Simulation summary

Task: estimate the r2SCAN+rVV10 result for monoclinic C<sub>2</sub>H<sub>10</sub>Cl<sub>2</sub>N<sub>2</sub>O in P2<sub>1</sub>/c.
Answer: N 2p orbital occupancy per atom 3.5, VBM-referenced center of mass of the occupied N 2p partial DOS -7.89 eV, Cl 3p orbital occupancy per atom 5.7 and VBM-referenced center of mass of the occupied Cl 3p partial DOS -0.70 eV

Q: What does r2SCAN+U give for Na2LiNi3O6 in P-1?
A: The electron effective mass is 2.20 m_e.

Q: What does r2SCAN give for tetragonal TiNi<sub>14</sub>Si in P4/mmm?
A: The 3d-projected local density of states at the Fermi level per eV per titanium atom is 0.41, the 3d-projected local density of states at the Fermi level per eV per nickel atom is 1.27 and the 3p-projected local density of states at the Fermi level per eV per silicon atom is 0.31.

Q: What does r2SCAN+rVV10 give for Ag3AuTe2 in No. 2?
A: The shear elastic modulus is 13.3 GPa, the E-modulus is 35.2 GPa, the Poisson's ratio (μ) is 0.33, the crystallographic density D<sub>x</sub> is 9.24 g/cm^3, the bulk modulus under hydrostatic loading is 22.3 GPa and the universal anisotropy index A^U is 4.9.
Experiment gives Ag3AuTe2 (cubic petzite, I4132) a bulk modulus of 52 GPa (powder, high-pressure XRD). Experiment gives Ag3AuTe2 (I4132) a density of 8.85 g/cm³.

Q: What does r2SCAN+U+rVV10 shifted to the HSE06 gap give for CsTiCl3 in C2/m?
A: The RI (long-wavelength limit) is 1.79, the high-frequency dielectric constant is 3.20, the refractive index at 589 nm is 1.84, the Δn(λ → ∞) is 0.107, the birefringence at a wavelength of 589 nm is 0.165 and the direct absorption edge (α = 1 μm⁻¹) is 2.87 eV.

Task: estimate the r2SCAN result for tetragonal Ca<sub>2</sub>NiZn<sub>7</sub> in P-4m2.
Answer: average QTAIM atomic volume of Ca 14.2 Å^3, average QTAIM atomic volume of Ni 17.7 Å^3 and average QTAIM atomic volume of Zn 18.9 Å^3

Q: What does r2SCAN shifted to the HSE06 gap give for Cs4Mg3H10 in Cmce?
A: The direct absorption edge (α = 1 μm⁻¹) is 4.56 eV, the computed absorption threshold measured from the band-gap energy is 0.29 eV, the direct absorption edge (α = 10 μm⁻¹) is 5.04 eV, the 589 nm absorption coefficient due to k-conserving transitions is 0.00 per μm and the η<sub>max</sub> of an ideal 0.5 μm thick solar cell (direct transitions only) is 0.0 %.

Q: What does HSE06 give for monoclinic Sn<sub>4</sub>SI<sub>6</sub> in C2/m?
A: The computed lowest direct bandgap is 1.83 eV, the computed electronic band gap E<sub>g</sub> with SOC included is 1.62 eV and the computed smallest direct gap including spin–orbit coupling (SOC) is 1.70 eV.

Q: What does r2SCAN give for La2Pt4AuSn3 in P-4m2?
A: The 450 nm reflectance is 40 %, the 550 nm reflectance is 52 %, the 633 nm reflectance is 49 % and the 650 nm reflectance is 50 %.

Q: What does r2SCAN give for cubic ordered Cu<sub>3</sub>I<sub>0.5</sub>Br<sub>0.5</sub>O<sub>4</sub> in Fm-3m?
A: The Cu-site V<sub>zz</sub> is -6.19 ×10²¹ V/m², the asymmetry parameter η of the Cu EFG tensor is 0.18, the unsigned quadrupole coupling constant (QCC) of Cu is 32.9 MHz, the highest Cu NQR frequency is 16.6 MHz, the I-site V<sub>zz</sub> is -0.54 ×10²¹ V/m² and the asymmetry parameter η of the I EFG tensor is 0.00.

Q: What does r2SCAN give for tetragonal Y<sub>2</sub>IrAgC in P4/mmm?
A: The C 2p orbital occupancy per atom is 3.4 and the C 2p-band center vs. E<sub>F</sub> (occupied states) is -4.20 eV.

Task: estimate the r2SCAN result for trigonal Ca<sub>2</sub>Mg<sub>12</sub>Ga<sub>7</sub> in P-3.
Answer: average QTAIM atomic volume of Ca 15.3 Å^3, average QTAIM atomic volume of Mg 8.1 Å^3 and average QTAIM atomic volume of Ga 45.0 Å^3

Task: estimate the r2SCAN result for WMn4Ru in F-43m.
Answer: second-order elastic constant C<sub>11</sub> 332 GPa, second-order elastic constant C<sub>12</sub> 107 GPa and second-order elastic constant C<sub>44</sub> 118 GPa

Q: What does r2SCAN give for monoclinic EuBiO<sub>2</sub>F in P2<sub>1</sub>/m?
A: The computed band-gap energy is 0.0 eV.

Q: What does r2SCAN+rVV10 give for monoclinic C<sub>15</sub>H<sub>12</sub>BrClN<sub>2</sub>O<sub>3</sub> in Cc?
A: The V/N is 10 Å³ per atom.

Task: estimate the r2SCAN+rVV10 shifted to the HSE06 gap result for triclinic C<sub>24</sub>H<sub>36</sub>N<sub>2</sub>NiO<sub>8</sub> in P1.
Answer: principal refractive index at 589 nm (3° from b) 1.61, refractive index for 589 nm light polarised at an angle of 36° to the a-axis 1.65 and principal index of refraction at λ = 589 nm with vibration direction 34° from c 1.68

Q: What does r2SCAN give for monoclinic Ag<sub>2</sub>Zn<sub>3</sub>Al<sub>7</sub> in P2/m?
A: The ω<sub>p</sub> is 7.00 eV, the square root of the mean-square Fermi velocity is 9.91 ×10⁵ m/s, the ρ·λ is 10.5 ×10⁻¹⁶ Ω m², the lowest Drude plasma frequency is 6.15 eV, the max. plasma freq. is 7.65 eV and the resistivity–mean free path product along the best axis is 9.32 ×10⁻¹⁶ Ω m².

Task: estimate the r2SCAN result for tetragonal TaMnRu<sub>2</sub> in P4/mmm.
Answer: absorptive part of the interband relative permittivity at 0.5 eV 43, absorptive part of the interband relative permittivity at 0.75 eV 38, absorptive part of the interband relative permittivity at 1 eV 23, absorptive part of the interband relative permittivity at 1.25 eV 23, absorptive part of the interband relative permittivity at 1.5 eV 22 and absorptive part of the interband relative permittivity at 2 eV 26

Task: estimate the r2SCAN result for SrIrSi2 in Cmcm.
Answer: worst-axis ρ<sub>0λ</sub> 35.1 ×10⁻¹⁶ Ω m²

Q: What does r2SCAN give for the 99Ru Mössbauer spectrum of TaMnCoRu in F-43m?
A: The Ru isomer shift relative to Ru metal is 0.04 mm/s and the quadrupole coupling eQV_zz at the Ru site is 0.00 mm/s.

Task: estimate the r2SCAN+rVV10 result for trigonal CsAgPuCl<sub>6</sub> in P-31c.
Answer: minimum Pu–Cl interatomic distance 2.61 Å, minimum Ag–Cl interatomic distance 2.73 Å and minimum Cs–Cl interatomic distance 3.42 Å

Q: What does r2SCAN give for TaVRuAl in F-43m?
A: The E<sub>form</sub> is -0.6 eV/atom.

Task: estimate the r2SCAN result for rhombohedral Sr<sub>3</sub>MgAl<sub>8</sub> in R3m.
Answer: absorptive part of the interband relative permittivity at 3 eV 13 and absorptive part of the interband relative permittivity at 5 eV 3.9

Q: What does r2SCAN+U give for triclinic SrCo(CO<sub>3</sub>)<sub>2</sub> in P-1?
A: The valence-band separation E<sub>v1</sub> − E<sub>v2</sub> within the VBM spin channel is 0.17 eV.